DFT results

r2SCAN+rVV10 gives a neutral missing copper atom in In<sub>3</sub>CuP<sub>2</sub>Te<sub>2</sub> (space group P-4m2) a total magnetic moment difference (cell with one vacancy minus perfect cell) of 0.00 μ_B.
the study of doping limits (r2SCAN, against HSE06's band edges) gives In<sub>2</sub>GeTe (space group I-42d) an n-type dopability limit below the conduction-band minimum (CBM) of -0.53 eV, a lowest Fermi level attainable by p-type doping, referenced to the VBM of 0.17 eV and a larger of the n-type and p-type doping limits of 0.17 eV.
the study of adsorption in HSE06 (starting from r2SCAN's structures) gives the (311) surface of HfMo2 (space group Fd-3m) a H adsorption energy (HSE06) of -1.12 eV.
the study of a defect in HSE06 (with r2SCAN+rVV10's lattice and size correction) gives a zirconium atom occupying a strontium lattice site in In<sub>2</sub>SrTe<sub>2</sub>Se<sub>2</sub> (space group Cccm) a donor ionisation energy E<sub>C</sub> − E<sub>D</sub> calculated with HSE06 of 0.55 eV, a defect acceptor ionization energy E<sub>A</sub> − E<sub>V</sub> calculated with HSE06 of 2.15 eV and a deepest defect level from the nearest band edge (HSE06) of 0.86 eV.
r2SCAN+rVV10 gives orpiment (As2S3) (space group P21/c) an E<sub>f</sub> of -0.17 eV atom⁻¹. In experiments on As2S3 (P21/c), the formation enthalpy is -91.61 kJ/mol, or -0.1899 eV/atom (298 K, fluorine bomb calorimetry).
r²SCAN gives MoNiP (space group P-62m) a net magnetization of 0.00 μB per atom.
r2SCAN+rVV10 gives the (001) monoclinic ZrCuRbTe3 surface (space group P2_1/m, No. 11) a surface formation energy of 0.35 J m-2.
PBEsol against the same mixture relaxed again predicts that Cu2MgSiSe4 (space group Pmn21) (compare: mixture) has an E(compound) − E(competing-phase mixture) in PBEsol of 23 meV per atom.
r2SCAN+rVV10 gives Zr<sub>2</sub>HfN (space group Cmc2<sub>1</sub>) a shear modulus of elasticity of 80 GPa and a Young's modulus E of 202 GPa.
r2SCAN+rVV10 predicts that Sc<sub>2</sub>PbSe<sub>4</sub> (space group Pnma) has a density of 5.96 g/cm3, a decomposition energy ΔE<sub>d</sub> (compound minus competing phases) of 5 meV per atom and an atomisation energy per atom of 4.77 eV atom⁻¹. When Sc2PbSe4 (orthorhombic) is measured, the density is 5.9808 g/cm³ (calculated from X-ray cell).
r²SCAN predicts that elpasolite YNaCs<sub>2</sub>F<sub>6</sub> (space group Fm-3m) has a shear modulus of elasticity of 21 GPa and a Young's modulus E of 53 GPa.
r2SCAN+U predicts that LiMn4O8 (space group P212121) has a calculated E<sub>gap</sub> of 1.24 eV.
r²SCAN predicts that IrAsSe (space group P2<sub>1</sub>3) has a shear modulus of elasticity of 111 GPa and a Young's modulus E of 272 GPa.
DD-r2SCANH with spin-orbit coupling gives La2Si3O9 (space group P-1) a smallest vertical gap relative to the band gap E<sub>g</sub>, both from DD-r2SCANH of 0.00 eV.
ensemble Monte Carlo (on r2SCAN's valleys corrected by HSE06) gives CdMg<sub>2</sub>Se<sub>3</sub> (space group Cc) (bands: hse06, direction: fastest, kelvin: 300, field: 100, length: 50) a peak electron drift velocity of 1.77 10⁷ cm/s, a field E at which electron v<sub>d</sub> reaches 90% of v<sub>max</sub> of 51 kV/cm, a field E<sub>peak</sub> of maximum electron drift velocity of 66 kV/cm, a percentage fall in electron velocity from its maximum on doubling the field of 34 %, an electron v<sub>d</sub> (100 kV/cm) of 1.45 10⁷ cm/s and a mean electron energy ⟨E⟩ (F = 100 kV/cm) of 0.816 eV.
r²SCAN gives rock salt ZrS (space group Fm-3m) (non-spin-polarized) a density of 5.74 g/cm3, an atomisation energy per atom of 5.87 eV atom⁻¹ and an electronic DOS g(E<sub>F</sub>) of 0.658 per eV per atom.
r²SCAN gives AlGa<sub>14</sub>CuO<sub>24</sub> (space group P1) a density of 5.79 g/cm3, a decomposition energy ΔE<sub>d</sub> (compound minus competing phases) of 12 meV per atom and an atomisation energy per atom of 4.95 eV atom⁻¹.
r²SCAN gives Ni<sub>6</sub>La<sub>2</sub>Ca (space group P-3m1) a mean atomic volume of 15.8 Å3/atom.
HSE gives Li2ThN2 (space group P-3m1) a calculated E<sub>gap</sub> of 3.28 eV.
r²SCAN gives a dilute Si solute in Zr7N8 (space group P-1) a heat of solution of silicon on the nitrogen sublattice of 3.86 eV, a heat of solution of silicon on the nitrogen sublattice at the solubility limit of 5.56 eV and a misfit volume of substitutional silicon on the nitrogen sublattice of 9.7 Å3.
r²SCAN predicts that the (001) surface of Ca2Ni2Cu (space group Immm) (no spin) has a work function of 2.26 eV.
r²SCAN predicts that Cd<sub>4</sub>Ag<sub>7</sub>CaGe<sub>4</sub>S<sub>16</sub> (space group P1) has a shear modulus of elasticity of 11 GPa and a Young's modulus E of 32 GPa.
r²SCAN gives the (10-14) facet of ScGaB<sub>2</sub>O<sub>6</sub> (space group R-3) a H<sub>2</sub>O adsorption energy at a metal or metalloid cation site of -1.35 eV, a NH<sub>3</sub> adsorption energy at a metal or metalloid cation site of -1.36 eV and a relative energy of adsorption ΔE<sub>ad</sub>(H<sub>2</sub>O) − ΔE<sub>ad</sub>(NH<sub>3</sub>) at a surface metal or metalloid ion of 0.00 eV.
r²SCAN predicts that Ni<sub>6</sub>Mo<sub>2</sub>P<sub>3</sub> (space group Pmmn) has an E<sub>f</sub> of -0.48 eV atom⁻¹.
r²SCAN predicts that CuZr<sub>4</sub>P (space group P4/mcc) has a net magnetization of 0.00 μB per atom.
r²SCAN gives Al<sub>7</sub>Cu<sub>5</sub>Th (space group Imm2) a shear modulus of elasticity of 79 GPa and a Young's modulus E of 195 GPa.
G₀W₀@r2SCAN gives Sn<sub>2</sub>Be<sub>2</sub>As<sub>3</sub>P (space group C2) (start: r²SCAN) a minimum over k of E<sub>c</sub>(k) − E<sub>v</sub>(k) in r2SCAN-based G0W0 of 1.74 eV and an offset of the smallest direct gap above the band gap in G0W0 starting from r2SCAN of 0.20 eV.
r2SCAN+rVV10 gives rock salt ScS (space group Fm-3m) an E<sub>f</sub> of -2.15 eV atom⁻¹. When it is measured, the formation enthalpy is -413 kJ/mol, or -2.14 eV/atom (powder, 298 K, mass-loss Knudsen effusion).
RPA, on RPBE's structures gives the (10-11) facet of MoW<sub>7</sub> (space group R-3m) (sites: 1) a RPA adsorption energy of H<sub>2</sub>O of -0.82 eV, a RPA adsorption energy of NH<sub>3</sub> of -1.24 eV and an E<sub>ads</sub>(H<sub>2</sub>O) − E<sub>ads</sub>(NH<sub>3</sub>) (RPA) of 0.42 eV.
G₀W₀@r2SCAN (with r2SCAN's spin-orbit coupling added) gives cubic perovskite CaCsBr<sub>3</sub> (space group Pm-3m) a calculated direct bandgap E<sub>g</sub>,dir (G0W0 with SOC) of 7.33 eV and a smallest vertical gap minus band gap by single-shot GW including spin-orbit effects of 0.18 eV.
B3LYP predicts that GeSi<sub>15</sub>S<sub>32</sub> (space group I-4) has an E<sub>f</sub> of -0.67 eV atom⁻¹.
r2SCAN+rVV10 gives orthorhombic CrYO<sub>3</sub> a net magnetization of 0.00 μB per atom.